Computed values

Within PBEsol, Cd2HfSnO6 in R3 (+1.5% biaxial strain in the (0001) plane) (remark: without LO-TO splitting) is found to have a highest zone-center phonon frequency of 709 cm⁻¹. Within r2SCAN, RbInGeBr6 in P312 is found to have a lowest optical phonon at the zone centre (negative if imaginary) of 15.98 cm⁻¹, a mean electronic relative permittivity of 3.374 and a long-wavelength refractive index (mean over directions) of 1.837. Within r2SCAN, KScPo2 in P6_3/mmc (remark: without LO-TO splitting) is found to have a highest zone-center phonon frequency of 225 cm⁻¹. Bi2Pd in Fm-3m was studied in PET-OMAD-S (machine-learned potential), where its formation energy equals -0.3 eV per atom. ordered CuAlSe1.5Te0.5 in C2 was studied in WC, where its theoretical smallest direct gap equals 0.789 eV. LiScO2 in I4_1/amd was studied in r2SCAN, where its theoretical smallest direct gap equals 4.521 eV. In the lab, BiSBr (Pnma) shows a highest zone-centre phonon of 287 cm⁻¹ (at room temperature, by Raman spectroscopy, on crystals). BiSBr in P2_1/m (-0.8% biaxial strain in the (100) plane) was studied in MACE-MPA-0+D3(BJ) (machine-learned potential) (remark: without LO-TO splitting), where its highest zone-center phonon frequency equals 270 cm⁻¹. Within DSH, Rb2Li2ThO4 in C2/m (+0.75% biaxial strain in the (010) plane) is found to have a theoretical smallest direct gap of 6.901 eV.